First-principles data

Task: estimate the MS2 result for lithium fluoride.
Answer: atomic volume 8 Å3/atom
Experiment gives LiF (Fm-3m) a volume of 8.17 Å³/atom (diffraction).

Task: estimate the BLYP result for half-Heusler zirconium nickel stannide (F-43m).
Answer: calculated lowest direct bandgap 0.91 eV
Experimentally, it has a smallest direct gap of 1.0 eV (half-Heusler, single crystal, optical reflectivity with Kramers-Kronig analysis).

Q: What does r²SCAN+rVV10 give for Nd2Ti2O7 (P21)?
A: The lattice constant a is 7.663 Å, the unit cell dimension b is 5.472 Å, the c-axis lattice parameter is 13.030 Å and the angle β between lattice vectors a and c is 98.53 deg.
Experimentally, it has a = 7.675, b = 5.466, c = 13.005 Å (monoclinic layered perovskite, ceramic, X-ray diffraction, on the paper's own axes).

Q: What does r²SCANh give for the barium samarium indium selenide Ba<sub>2</sub>SmInSe<sub>5</sub> (Cmc2<sub>1</sub>) (remark: 4f levels left out)?
A: The calculated lowest direct bandgap is 2.12 eV.

Task: estimate the MS2 result for the Hf-Au compound Hf<sub>2</sub>Au (I4/mmm).
Answer: enthalpy of formation -0.5 eV per atom

Task: estimate the r²SCAN result for tetragonal rutile tin(IV) oxide.
Answer: longitudinal acoustic velocity (v<sub>L</sub>) 7.01 km/s, shear wave velocity 3.78 km/s and θ<sub>Debye</sub> 533 K
When it is measured, the longitudinal speed of sound is 7.046 km/s (single crystal, Voigt-Reuss-Hill average of ultrasonic elastic constants), the transverse speed of sound is 3.84 km/s (rutile) and the Debye temperature is 555 K (single crystal, from elastic constants, from ultrasonic elastic constants).

Q: What does HSE06 give for Mn5Si3-type Zr<sub>5</sub>Si<sub>3</sub>?
A: The atomic volume is 19 Å3/atom.
When it is measured, the volume is 18.71 Å³/atom (diffraction).

Q: What does r²SCAN give for zinc-blende boron monophosphide (F-43m)?
A: The θ<sub>Debye</sub> is 1097 K.
In the lab, it shows a Debye temperature of 985 K.

Q: What does vdW-DF2 give for Na2ZnGe2Se6 (I4/mcm)?
A: The atomic volume is 29 Å3/atom.
In experiments on it, the volume is 25.62 Å³/atom (293 K, diffraction).

Task: estimate the revPBE+D3 result for LiAlSi2O6 (C2/c).
Answer: lattice constant a 9.515 Å, unit cell dimension b 8.380 Å, c-axis lattice parameter 5.234 Å and angle β between lattice vectors a and c 110.25 deg
In the lab, it shows a = 9.465, b = 8.393, c = 5.219 Å (single crystal, single-crystal XRD at ambient pressure, on the paper's own axes).

Task: estimate the HSE06 with spin-orbit coupling result for the cesium lutetium selenide CsLu<sub>7</sub>Se<sub>11</sub> (Cmce) (lattice parameters and atomic positions from r2SCAN+rVV10).
Answer: calculated lowest direct bandgap 2.21 eV

Q: What does HSEsol give for MgTe<sub>2</sub>O<sub>5</sub> (Pbcn)?
A: The static dielectric constant is 14.
When MgTe2O5 (Pbcn) is measured, the static permittivity is 10.5 (ceramic, at 5.3 GHz).

Task: estimate the revTPSS result for hcp elemental thallium.
Answer: bulk modulus 37 GPa
In experiments on it, the bulk modulus is 35.9 GPa (298 K, isothermal).

Task: estimate the HSEsol result for manganese tetraboride (P2<sub>1</sub>/c).
Answer: bulk modulus 301 GPa
Experiment gives it a bulk modulus of 254 GPa (monoclinic, Peierls-distorted, synchrotron powder X-ray diffraction in diamond anvil cell).

Task: estimate the HSE06+D3 result for bowieite (dirhodium trisulfide).
Answer: enthalpy of formation -0.8 eV per atom
As measured, it has a formation enthalpy of -260 kJ/mol (298 K, thermochemical tables).

Task: estimate the PBE result for the ruthenium vanadium silicide Ru<sub>2</sub>VSi (Fm-3m).
Answer: V spin magnetic moment m<sub>s</sub> 0.82 μB